TaK₃O₈ (I4̄2m, no. 121), (001) biaxial strain, ε = -0.75% | PBEsol | electron effective mass m*: 1.49 m₀
layered perovskite TiSr₂O₄, (110) biaxial strain, ε = -2% | PW91 | computed energy band gap: 1.94 eV [lab value: unstrained TiSr2O4 (I4/mmm): band gap = 3.5 eV (powder, UV-Vis against BaSO4)]
Ti₂CaBaO₆ (P4/mmm, no. 123) | PBE | computed direct band gap: 2.115 eV
V₄HfC₃ (P6₃/mmc, no. 194), under uniaxial strain of -2% in the [0001] direction | GFN1-xTB (tight binding) (remark: doubtful: it relaxed to a cell whose proportions differ from the given one's by over 8%) | volume: 10.7 Å3/atom
wurtzite CuCl (P6₃mc, no. 186), +1.6% [11̄00] uniaxial strain, lateral dimensions fixed | PET-OMAD-S+D3(BJ) (machine-learned potential) (remark: without LO-TO splitting) | highest Γ-point phonon frequency: 285 cm-1 [lab value: unstrained CuCl (F-43m): highest zone-centre phonon = 173 cm⁻¹ (single crystal, 80 K, Raman)]
TiMgH₃ (Cmcm, no. 63) | AM05 (remark: doubtful: it includes the strain energy of another functional's geometry) | ΔHf: -0.24 eV atom⁻¹
Ti₃NbSi₂Ge₂ (Pmmm, no. 47), under uniaxial strain of +2.25% in the [010] direction | AM05 (remark: doubtful: the k-mesh, or the interpolation on it, may be too coarse) | N(E) within ~0.2 eV of EF: 0.626 states/eV per atom
AuLi₂KO₂ (I4mm, no. 107), under uniaxial strain of +1.5% in the [110] direction | PBE | volume: 15.1 Å3/atom
T2-Al₂MgC₂ (P3̄m1, no. 164), (112̄0) biaxial strain, ε = -2.4% | GW (G₀W₀@PBE) | computed energy band gap: 2.26 eV
TiCsCl₃ (P6₃/mmc, no. 194) | PBE | a: 7.641 Å | c: 5.656 Å | D_calc: 3.334 g cm⁻³ | avg. NN distance rNN: 2.750 Å | smallest first-neighbour distance of cesium: 3.660 Å | longest Cs bond length in the first coordination shell: 3.822 Å
cubic perovskite NbSrO₃ | SCAN | N(E) within ~0.2 eV of EF: 0.247 states/eV per atom
WMoS4, sheet, -0.5% biaxial strain in its plane | PBE | electron affinity: 4.01 eV